DFT results

Ba₇Pt(BO₃)₆ (R3̄, no. 148) was studied in r²SCAN, where its theoretical least direct gap with spin-orbit coupling equals 2.92 eV. Within r²SCAN, Sb₃O₄Cl (P2/c, no. 13) is found to have a theoretical least direct gap with spin-orbit coupling of 3.40 eV. Within r²SCAN, Sr₂TaN₃ (C2/c, no. 15) is found to have a theoretical least direct gap with spin-orbit coupling of 2.91 eV. Hf₂ZrN₄ (Cmcm, no. 63) was studied in r²SCAN, where its theoretical least direct gap with spin-orbit coupling equals 0.49 eV. Within r²SCAN, β-mercury(II) chromate is found to have a theoretical least direct gap with spin-orbit coupling of 1.72 eV. gallium sesquitelluride (Cc, no. 9) was studied in r2SCAN+rVV10, where its theoretical least direct gap with spin-orbit coupling equals 0.94 eV. Within r2SCAN+rVV10, AgPb₂Br₅ (C2/c, no. 15) is found to have a theoretical least direct gap with spin-orbit coupling of 1.74 eV. W₃Se₂S₄ (P6̄m2, no. 187) was studied in r2SCAN+rVV10, where its theoretical least direct gap with spin-orbit coupling equals 0.85 eV. Within r2SCAN+rVV10, ordered Sb₂Se₁.₅S₁.₅ (Pmc2₁, no. 26) is found to have a theoretical least direct gap with spin-orbit coupling of 1.21 eV. In the lab, Sb2Se1.5S1.5 (alloy, Pnma) shows a band gap of 1.33 eV (nanostructure, optical absorption). Within r²SCAN, alpha-FASI (Amm2, no. 38) is found to have a theoretical least direct gap with spin-orbit coupling of 0.55 eV. Within r2SCAN+rVV10, PbHfS₃ (Pnma, no. 62) is found to have a theoretical least direct gap with spin-orbit coupling of 1.58 eV. BaAg2SnSeS3 (P1) was studied in r2SCAN+rVV10, where its theoretical least direct gap with spin-orbit coupling equals 1.07 eV.